Computed values

[DFT-PBEsol] TiHfGe2Si2 in C2, on the lattice of TiTaGe2Si2: calculated band gap Eg = 0.0 eV
[rigid-ion Morse (force field)] orthorhombic ZrO2 in No. 60: volume per atom = 13 Å3/atom; vs lab value: ZrO2 (P21/c): volume = 11.74 Å³/atom (diffraction)
[DFT (LDA)] tetragonal BiOCl in P4/nmm: bulk modulus B = 74 GPa; vs lab value: BiOCl (P4/nmm): bulk modulus = 54 GPa (nanostructure, high-pressure X-ray diffraction)
[DFT (LDA)] schafarzikite-type CoSb2O4 (remark: doubtful: it includes the strain energy of another functional's geometry): formation enthalpy = -1.3 eV/atom
[DFT-PBEsol] GeSiO4 in Cmmm, at 1.5 GPa: calculated band gap Eg = 3.1 eV
[MACE-MPA-0 (machine-learned potential)] tetragonal Al2GaSb3 in No. 119, +1% uniaxial deformation along [001], cell otherwise fixed (remark: without LO-TO splitting): ω_max(Γ) = 289 cm⁻¹
[HSE06@PBE] chalcopyrite CdSiAs2 in No. 122: calculated band gap Eg = 1.3 eV; vs lab value: band gap = 1.55 eV (chalcopyrite)
[DFT-PBEsol] cubic AlRuBi2O6 in No. 225: volume per atom = 11 Å3/atom